Calculated properties

## GaNHF(0001) surface (P-3m1, #164)
r2SCAN+rVV10 results
ionisation potential from a semi-local functional: 11.52 eV
E_vac − E_CBM (semilocal DFT): 8.57 eV

## Cu12Sb3AsS16 (Amm2, #38)
r2SCAN+rVV10 results
bulk modulus B_0: 82 GPa

## BaCu2O2 (I41/amd, #141)
DFT (r2SCAN) results
atomic volume: 16.5 Å^3/atom
expt.: volume = 16.48 Å³/atom (diffraction)

## MgCdTe2 (I-42d)
HSE06+D3 results
net magnetic moment μ: 0.00 μB per atom

## LaRhPdP (Cmcm, #63)
DFT (r2SCAN) results
bulk modulus B_0: 130 GPa

## W7S22 (P1, #1)
r2SCAN+rVV10 results
atomic volume: 21.8 Å^3/atom

## CaCeHfPN5(102) surface (Fmmm, #69)
DFT (r2SCAN) results
surface energy γ: 1.50 J m-2

## trilead tetraoxide (P42/mbc, #135)
r2SCAN+rVV10 results
density ρ: 8.88 g cm⁻³
energy relative to competing phases: -12 meV/atom
cohesive energy: 4.16 eV atom⁻¹
expt.: density = 9.1 g/cm³ (minium, given as specific gravity), cohesive energy = 3.3927 eV per atom (tetragonal, 0 K)

## Sn5O(AsO4)6 (R-3)
DFT (r2SCAN) results
density ρ: 4.10 g cm⁻³
energy relative to competing phases: 66 meV/atom
cohesive energy: 4.36 eV atom⁻¹

## CaMgAl2Si2N6 (Pc)
TASK results
calculated energy difference ΔE_g between the smallest direct and fundamental band gaps in TASK: 0.08 eV

## MnPd12Bi3 (P4/mmm)
DFT (r2SCAN) results
E_form: -0.27 eV atom⁻¹

## SrLaHfTaO7(100) surface (Imma, #74)
DFT (r2SCAN) results
surface energy γ: 1.30 J m-2

## K2Sb4O11 (R-3c, #167)
DFT (r2SCAN) results
density ρ: 5.89 g cm⁻³
energy relative to competing phases: 31 meV/atom
cohesive energy: 4.17 eV atom⁻¹

## aluminium(I) iodide (Cmcm, #63), treated as non-magnetic
r2SCAN+U+rVV10 results
density ρ: 4.33 g cm⁻³
electronic density of states at the Fermi level N(E_F): 0.033 per eV per atom

## La2LuGa4AlO12 (I41/acd, #142)
DFT (r2SCAN) results
net magnetic moment μ: 0.00 μB per atom

## ScPd3 (P63/mmc)
DFT (r2SCAN) results
net magnetic moment μ: 0.00 μB per atom

## calcite-type indium(III) borate
DFT (r2SCAN) results
modulus of rigidity: 77 GPa
modulus of elasticity in tension: 202 GPa

## Zn2Be3Te5(30-1) surface (C2, #5)
DFT (r2SCAN) results
surface energy γ: 0.38 J m-2

## Hf3NbSi6As2(001) surface (P-1, #2)
the study of adsorption in HSE06 (starting from r2SCAN's structures) results
adsorption energy E_ads of H at the HSE06 level: -0.09 eV
OH adsorption energy (HSE06): 0.57 eV
HSE06 adsorption energy difference E_ads(H) − E_ads(OH): -0.66 eV

## Y4GaO6(AsO4) (Cc, #9), (20-1) surface
DFT (r2SCAN) results
surface energy γ: 1.13 J m-2

## Ra28In24OSe19(001) surface (Cm, #8)
r2SCAN+rVV10 results
surface energy γ: 0.36 J m-2

## Y11CrW12O48 (P2/m, #10)
r2SCAN+U results
remark: the magnetic order is undecided
maximum local moment m_max: 2.51 μ_B
magnetisation μ_0M: 0.19 T
min(E_non-FM) − E_FM: 0.0 meV per magnetic atom

## Ti14W4B4C17 (R-3m, #166)
DFT (r2SCAN) results
density ρ: 7.11 g cm⁻³
energy relative to competing phases: 56 meV/atom
cohesive energy: 7.23 eV atom⁻¹
electronic density of states at the Fermi level N(E_F): 0.11 per eV per atom

## La4C9 (I-43d, #220)
r2SCAN+rVV10 results
density ρ: 5.42 g cm⁻³
energy relative to competing phases: 45 meV/atom
cohesive energy: 6.91 eV atom⁻¹

## Ca2GaSi3 (Imm2)
DFT (r2SCAN) results
atomic volume: 20.7 Å^3/atom

## LaCu3As2 (P-3m1), (01-11) surface
DFT (r2SCAN) results
surface energy γ: 0.68 J m-2

## Nb3V2Ge3C (P63/mcm, #193)
r2SCAN+rVV10 results
atomic volume: 14.2 Å^3/atom

## Ta2Co3Si (P63/mmc, #194)
DFT (r2SCAN) results
modulus of rigidity: 135 GPa
modulus of elasticity in tension: 346 GPa

## V3Mn5Si16 (I4/mmm)
DFT (r2SCAN) results
modulus of rigidity: 145 GPa
modulus of elasticity in tension: 345 GPa

## La3Al2N3 (I4/mmm)
DFT (r2SCAN) results
atomic volume: 18.3 Å^3/atom

## MgPt2Si (P63/mmc, #194)
DFT (r2SCAN) results
modulus of rigidity: 58 GPa
modulus of elasticity in tension: 155 GPa

## NaCoSi (P4/nmm, #129)
DFT (r2SCAN) results
net magnetic moment μ: 0.00 μB per atom